Simulation summary

ZrSe2, sheet, +3% uniaxial strain in its plane, at right angles to a shortest lattice vector by GGA-PBEsol -> ionization energy 5.5 eV
Al2NP in R3m, +3.38% shear strain between [0001] and [1-100] by MACE-MPA-0+D3(BJ) (machine-learned potential) (remark: without LO-TO splitting) -> highest zone-center phonon 653 cm⁻¹
SnSi₅C₆ in #8, ε_biax = -3% in the (001) plane by GFN1-xTB (tight binding) -> volume 11 Å³ per atom
NiOCl, sheet, in the unit cell of CrOCl by GGA-PBEsol -> mean distance to the nearest neighbour 2.047 Å, height between the outermost atoms 4.733 Å, mean distance from the Ni site to its 4 nearest neighbours 1.977 Å
CuO in P63mc by GGA-PBEsol -> density of states within about 0.2 eV of the Fermi level 1.113 states/eV per atom, mean Fermi velocity 2.292 10⁵ m/s, shear modulus (Hill average) 19.73 GPa, Young's modulus (Hill average) 56.72 GPa, elastic constant C11 156.4 GPa, elastic constant C12 129.1 GPa; vs experiment: CuO (C2/c): shear modulus = 47 GPa (polycrystal, measured elastic data extrapolated to full density), Young's modulus = 125 GPa (polycrystal, measured elastic data extrapolated to full density)
HfTi₂VO₈ in #47, ε_[001] = -2%, uniaxial by GGA-PBE -> volume 11 Å³ per atom
HfMoN2 in P-6m2, -1.5% biaxial strain in the (0001) plane by GGA-PBEsol -> density of states within about 0.2 eV of the Fermi level 0.381 states/eV per atom, mean Fermi velocity 4.736 10⁵ m/s, energy relative to the unstrained cell 10.39 meV/atom, mean in-plane stress, positive in tension -9.532 GPa
AuInSn in Amm2, -1% uniaxial strain along [001] by PET-OMAD-S (machine-learned potential) -> energy relative to the unstrained cell 0.259 meV/atom, uniaxial stress, positive in tension -0.344 GPa
H₂CoO₂ in #164, ε_biax = -0.5% in the (0001) plane by rev-vdW-DF2 -> spin polarisation near the Fermi level -99.88 %, largest spin moment on one atom 2.610 μB, energy relative to the unstrained cell 0.110 meV/atom, mean in-plane stress, positive in tension -0.818 GPa
fluorite-type HgF₂ by DFT-LDA -> lowest optical phonon at the zone centre (negative if imaginary) 206.4 cm⁻¹, birefringence (extraordinary less ordinary index) 0.000
CuGaAsCl in #24 by GGA-PBE -> calculated band gap 0.2 eV
Li₂SnMoO₆ in #148, under biaxial strain of -4.5% in the (0001) plane, other dimensions fixed by HSE -> calculated smallest direct gap 4.229 eV
GaAl₂BN₄ in #156 by SCAN -> hole mass (harmonic mean over directions) 0.754 m_e
PbCl2-type CaF₂ by PET-MAD-S 1.6+D3(BJ) (machine-learned potential) -> formation energy -4.3 eV per atom; vs experiment: CaF2 (Fm-3m): formation enthalpy = -1220 kJ/mol (298 K)
RuIr₂Co in #12 by MACE-MPA-0 (machine-learned potential) -> bulk modulus 325 GPa
ScGaMgO₄ in #160 by MACE-MPA-0 (machine-learned potential) (remark: without LO-TO splitting) -> highest zone-center phonon 618 cm⁻¹
Fe₅CoNi₄ in #10, under biaxial strain of +1% in the (001) plane, other dimensions fixed by GGA-PBEsol -> density of states within about 0.2 eV of the Fermi level 0.787 states/eV per atom, spin polarisation near the Fermi level -37.96 %, largest spin moment on one atom 2.565 μB, energy relative to the unstrained cell 3.407 meV/atom, mean in-plane stress, positive in tension 4.748 GPa
anti-rutile Ti₂N by r²SCAN -> formation energy -1.5 eV per atom; vs experiment: formation enthalpy = -397.4 kJ/mol (handbook value quoted as experimental)
TaHfCN in R3m, on the lattice of TaNbCN by GGA-PBE -> density of states within about 0.2 eV of the Fermi level 0.281 states/eV per atom, mean Fermi velocity 8.045 10⁵ m/s
MoW₃S₆Se₂ in #8, ε_[001] = +1.6%, uniaxial by GFN1-xTB (tight binding) (remark: doubtful) -> electron effective mass 1.00 electron masses
AgInO2 in P4/mmm by r²SCAN -> calculated band gap 0.0 eV; vs experiment: AgInO2 (α, delafossite, R-3m): band gap = 1.9 eV
Mo₄S₃Se₄Te in #8, ε_[010] = -1.6%, uniaxial by PET-MAD-S 1.6+D3(BJ) (machine-learned potential) -> energy relative to the unstrained cell 2.642 meV/atom, uniaxial stress, positive in tension -2.688 GPa
TiMo2 in Fmmm, +1% biaxial strain in the (010) plane by MACE-MPA-0 (machine-learned potential) -> volume 16 Å³ per atom
T2-Mo₅B₂Si by vdW-DF -> density of states within about 0.4 eV of the Fermi level 0.640 states/eV per atom